{"formula": "tetragonal Nb2O5", "sg": "I4/mmm, tetragonal", "xc": "SevenNet-l3i5 (machine-learned potential)", "average volume per atom [Å³ per atom]": 19.7, "expt.": "Nb2O5 (C2/c): volume 11.91 Å³/atom (diffraction)"}
{"formula": "rhombohedral Ni3TeO6", "sg": "R3, rhombohedral", "xc": "PBEsol", "E_f [eV per atom]": -0.89, "expt.": "formation enthalpy -1265 kJ/mol (powder, 298 K, transpiration vapour pressure)"}
{"formula": "cubic PbTiO3", "sg": "Pm-3m, cubic", "case": "at p = 5 GPa", "xc": "revTPSS", "polycrystalline Poisson's ratio ν (Hill average)": 0.277, "polycrystalline longitudinal sound velocity [km s⁻¹]": 6.532, "shear sound speed (polycrystalline) [km s⁻¹]": 3.626, "elastic-constant Debye temperature TD [K]": 526.5, "expt.": "PbTiO3 (phase not stated) at ambient pressure: Poisson's ratio 0.2 (approximate, ceramic with PbTiO3 main phase); PbTiO3 (P4mm) at ambient pressure: Debye temperature 337 K (polycrystal, calorimetric, specific heat)"}
{"formula": "monoclinic PtSSe", "sg": "C2/m, monoclinic", "case": "+4.5% equibiaxial strain in (010)", "xc": "PBE+D3(BJ)", "strain energy [meV atom⁻¹]": 28.05, "average of the two in-plane principal stresses (tension taken as positive) [GPa]": 4.915}
{"formula": "rhombohedral ordered Nb0.5Ta0.5", "sg": "R-3m, rhombohedral", "xc": "PET-OMat-S (machine-learned potential)", "stiffness matrix element C11 [GPa]": 150.1, "stiffness matrix element C12 [GPa]": 209.4, "stiffness matrix element C13 [GPa]": 149.4, "stiffness matrix element C33 [GPa]": 206.3, "stiffness matrix element C44 [GPa]": -41.02}
{"formula": "trigonal Al3P2As", "sg": "P3m1, trigonal", "xc": "GFN1-xTB (tight binding)", "remark": "without LO-TO splitting", "highest-frequency Γ mode without LO–TO splitting [1/cm]": 414}
{"formula": "L10 MnPt", "case": "+3% equibiaxial strain in (001)", "xc": "PET-OMat-S (machine-learned potential)", "remark": "doubtful: it relaxed to a cell whose proportions differ from the given one's by over 8%", "maximum phonon frequency at Γ (simulation cell) [1/cm]": 217.9, "strain energy [meV atom⁻¹]": 8.372, "average of the two in-plane principal stresses (tension taken as positive) [GPa]": 2.326}
{"formula": "triclinic RbCoZn3F9", "sg": "P1, triclinic", "xc": "PBE+U", "average volume per atom [Å³ per atom]": 18.7}
{"formula": "cubic As2O3", "xc": "LDA", "lowest ω_opt(Γ) (< 0 if imaginary) [1/cm]": 90.03}
{"formula": "tetragonal In2GaAlP4", "sg": "P-4m2, tetragonal", "case": "-1% equibiaxial strain in (001)", "xc": "GW (G₀W₀@PBE)", "theoretical energy gap [eV]": 2.01, "expt.": "unstrained Al0.25Ga0.25In0.5P (alloy, F-43m): band gap 2.25 eV (disordered alloy, at direct-indirect crossover composition)"}
{"formula": "AlB2-type TaB2", "sg": "P6/mmm", "xc": "WC", "density of states N(E) averaged over approximately EF ± 0.2 eV [states/eV per atom]": 0.341, "average Fermi velocity [10⁵ m/s]": 8.716}
{"formula": "tetragonal ZrWS8", "sg": "P422, tetragonal", "xc": "PBE", "volumetric mass density [g/cm^3]": 4.564, "mean nearest-neighbour distance [Å]": 2.257, "cell parameter a [Å]": 5.545, "unit-cell edge length c [Å]": 6.290, "mean distance between the sulfur site and the 5 closest atoms [Å]": 2.635}